compound	symmetry	system	theory	calculated electronic band gap [eV]	measured
hexagonal MnNiGe	P63/mmc	-	optB86b-vdW	0.00	-
thallium lead iodide	Cmcm, no. 63	-	DFT-LDA	1.95	band gap 2.25 eV (single crystal)
ordered ZrSSe₀.₅Te₀.₅	Cm, no. 8	-	r²SCAN+D3(BJ)	0.00	-
thiogallate-type cadmium thioaluminate	-	-	HSE06@PBE	3.74	band gap 3.94 eV (single crystal, 85 K, transmittance and reflectance)
ordered TiPtGe₀.₅Si₀.₅	P4̄m2, no. 115	-	r²SCAN0	2.48	-
Mg4S2SeTe	Pm	-	HSE06@PBE	2.73	-
indium monotelluride	-	sheet, two monolayers stacked with a 180° twist, tellurium over hollow sites	r²SCAN+D3(BJ)	1.39	-
PdRuFe4	Cmmm	1 + 1 superlattice	RPBE	0.00	-